crystal; symmetry; case; experimental value; functional; remark; result
Au2SiSe3; Cc; -; -; r²SCAN; -; mean electron mass 0.67 electron masses
MgV2Ga4; No. 139; -; -; HSE; -; calculated band gap 0.0 eV
PbCl4; No. 15; -; volume = 30.40 Å³/atom (150 K, diffraction); PBEsol+D3(BJ); -; volume 27 Å³ per atom
Mg2Ga2O5; No. 160; -; -; MACE-MPA-0+D3(BJ) (machine-learned potential); -; bulk modulus 157 GPa
ScAgAlSn; No. 47; at the lattice parameters of ScAgGaSn; -; r²SCAN; -; "mean distance to the nearest neighbour 2.995 Å; mean distance from the Al site to its 12 nearest neighbours 3.020 Å"
Hf2TiSiO8; No. 119; external pressure of 6 GPa; -; TM; -; calculated band gap 3.9 eV
CdRhPdZn; F-43m; on the lattice of MgRhPdZn; -; GGA-PBEsol; -; "density of states within about 0.2 eV of the Fermi level 0.218 states/eV per atom; mean Fermi velocity 8.017 10⁵ m/s"
coloradoite (HgTe); -; -4.5% biaxial strain in (001), no Poisson relaxation; HgTe (zinc blende, F-43m): highest zone-centre phonon = 116 cm⁻¹ (film, 1.5 K, resonant Raman scattering); Stillinger-Weber (force field); without LO-TO splitting; top optical phonon 186 cm⁻¹
zinc-blende BP; No. 216; under uniaxial strain of +1% in the [110] direction; -; r²SCAN; -; "energy relative to the unstrained cell 1.374 meV/atom; uniaxial stress, positive in tension 3.917 GPa"
MoB3; No. 166; -; -; r²SCAN; -; volume 9 Å³ per atom
Ca2Mg2AsS2Cl; No. 44; -; -; r2SCAN+D3(BJ); -; mean electron mass 0.46 electron masses
WIr2In; No. 123; -; -; PET-MAD-S 1.6 (machine-learned potential); -; lowest optical phonon at the zone centre (negative if imaginary) 92.70 cm⁻¹
CsRb3Se2; No. 115; -; -; SevenNet-l3i5 (machine-learned potential); -; volume 46 Å³ per atom
GaIn4As3P2; No. 160; external pressure of 1 GPa; -; r²SCAN; -; change in volume -1.515 %
IrIn2; No. 225; -; -; N12; -; energy of formation -0.1 eV per atom
Mg2Bi2O7; No. 12; -; -; HSEsol; without LO-TO splitting; top optical phonon 866 cm⁻¹
LuGaNb2O8; No. 8; -; -; r2SCAN+D3(BJ)-ATM; doubtful: it includes the strain energy of another functional's geometry; energy of mixing from GaNbO4 and LuNbO4 in the C2/m structure 42.01 meV/atom
CaLuTeSe; No. 160; -; -; GGA-PBEsol; -; "resistivity times mean free path, ρλ (mean over directions) 19.91 10⁻¹⁶ Ω m²; resistivity times mean free path, ρλ (in the basal plane) 16.89 10⁻¹⁶ Ω m²; resistivity times mean free path, ρλ (along c) 30.97 10⁻¹⁶ Ω m²; Poisson's ratio (Hill average) 0.250; longitudinal speed of sound in a polycrystal 4.008 km/s; transverse speed of sound in a polycrystal 2.312 km/s"
In3Al4Sb7; No. 160; -; -; GGA-PBEsol; -; "transverse speed of sound in a polycrystal 2.257 km/s; elastic Debye temperature 237.3 K"
BeAg2GeTe3Se; No. 1; -; -; HSE; -; volume 27 Å³ per atom
BaSrAsI; No. 160; +1.6% biaxial strain in (11-20), no Poisson relaxation; -; HSE; -; calculated band gap 2.1 eV
Ta3VCr8; No. 115; -; -; GGA-PBEsol; -; bulk modulus 257 GPa
ZnHg3Te4; No. 160; at the lattice parameters of CdHg3Te4; -; revM06; -; calculated band gap 1.4 eV
Sc4InSiC2; No. 187; -; -; r2SCAN-L; -; volume 17 Å³ per atom